GGA-PBEsol gives the (11-20) face of ZnCdS2 (space group P3m1) (7.9 Å thick layer) a γ_surf of 0.36 J/m2.
r²SCAN+D3(BJ) predicts that a sheet of Ga4TeSe3 (space group P2/m) (1 layer) has an energy of cleavage of 0.25 J/m2.
PET-MAD-S 1.6 (machine-learned potential) gives Au2SiP2 (space group Cmcm) an E_f of 0.17 eV per atom.
r²SCAN gives a neutral Te-on-In antisite defect (Te_In) in a sheet of GeIn2Te4 (28 atoms per supercell, pure elements as reference) (remark: doubtful: the cell's symmetry or starting geometry may have kept it from a lower structure) a defect formation energy of 1.32 eV.
LDA (VWN) predicts that a sheet of ScSbSTe2 (space group R3m) (2 layers) has an electronic density of states at the Fermi level N(EF) of 0.200 states/eV per atom.
RPBE gives the (111) face of Cu3Au-type MnPt3 (9.1 Å thick layer) a spin polarization around the Fermi energy of -4.28 % and a highest spin moment of any atom of 4.005 Bohr magnetons.
When bulk Tl3AsSe3 (R3m) is measured, the band gap is 1.3 eV. HSE06@PBE gives the (11-20) face of Tl3AsSe3 (space group R3m) (14.7 Å thick layer) a calculated band gap of 1.33 eV.
LDA gives a neutral Al vacancy (site 1 of 4) in Al4Se3S (space group P3m1) (32-atom cell, from the pure elements) (remark: doubtful: it includes the strain energy of another functional's geometry) a defect formation energy of 2.78 eV.
optB88-vdW predicts that RuC2 (space group Pmmn) has a calculated band gap of 0.00 eV.
MACE-MPA-0 (machine-learned potential) gives Ca4PSbO (space group I4mm) a lowest zone-centre optic mode frequency (negative when imaginary) of 78.41 1/cm.
PBE+D3(BJ) predicts that a sheet of CdI2-type HfSe2 (3 monolayers) has an avg. NN distance rNN of 2.672 Å, a z_max − z_min of the atomic positions of 15.35 Å and an average layer-to-layer distance of 6.090 Å.
optB88-vdW gives the (010) face of GaIn3N4 (space group Cm) (6.9 Å thick layer) (remark: doubtful: it includes the strain energy of another functional's geometry) a γ_surf of 1.51 J/m2.
GGA-PBE gives a sheet of HfTe5 (remark: doubtful: the k-points may have missed a band edge, or a crossing of bands) an ionisation energy of 4.47 eV.
PET-MAD-S 1.6 (machine-learned potential) predicts that neutral N in an interstitial position (N_i) in Ta3HfC4 (space group R-3m) ((111) biaxial strain ε = +3%, 32-atom cell, relative to the pure elements) has a defect formation energy of 2.29 eV.
When ZnMgO2 (alloy, P63mc) is measured, the band gap is 4.5 eV (film). PBE0@PBE predicts that the (100) face of ZnMgO2 (space group Pmn21) (9.9 Å thick layer) has a calculated band gap of 4.55 eV.
GGA-PBE gives GaScN2 (space group R-3m) an a of 3.142 Å and a unit-cell parameter c of 14.95 Å.
MACE-MPA-0+D3(BJ) (machine-learned potential) gives InGa3N4 (space group Cm) a volume per atom of 12.4 Å^3/atom.
GGA-PBEsol gives the (001) face of Pd2Pt (space group I4/mmm) (17.8 Å thick layer) a density of states N(E) averaged over approximately EF ± 0.2 eV of 2.141 states/eV per atom.
When Co3S4 (Fd-3m) is measured, a = 9.41 Å (linnaeite, spinel type) and the density is 4.87 g/cm³ (spinel, X-ray density). r²SCAN gives Co3S4 (space group Fd-3m) an a of 9.255 Å, a crystal density of 5.112 g/cm^3, an avg. NN distance rNN of 2.157 Å and an avg. distance from Co to its 4 NNs of 2.206 Å.
r²SCAN predicts that MoSi2-type AlAu2 (space group I4/mmm) has a density of states N(E) averaged over approximately EF ± 0.2 eV of 0.220 states/eV per atom and an avg. Fermi velocity vF of 12.35 10⁵ m/s.
HSE03 predicts that Co3Se4 (space group C2/m) has a highest spin moment of any atom of 1.146 Bohr magnetons.
GGA-PBEsol predicts that a sheet of PtSnNbS6 has an a of 3.488 Å, a unit cell dimension b of 17.99 Å, an avg. NN distance rNN of 2.418 Å, a z_max − z_min of the atomic positions of 3.086 Å and an avg. distance from S to its 3 NNs of 2.481 Å.
LDA predicts that Ge at the Ga position (Ge_Ga) in Ga2InScO6 (space group P-3m1) (1 of 6 replaced) (remark: doubtful: it includes the strain energy of another functional's geometry) has a substitution energy E_sub of 1.85 eV.
GGA-PBEsol gives the (11-20) face of AlGaNP (space group R3m) (5.1 Å thick layer) an avg. NN distance rNN of 1.916 Å, a z_max − z_min of the slab's atomic positions of 4.115 Å and a minimum atomic pair distance r_min of 1.714 Å.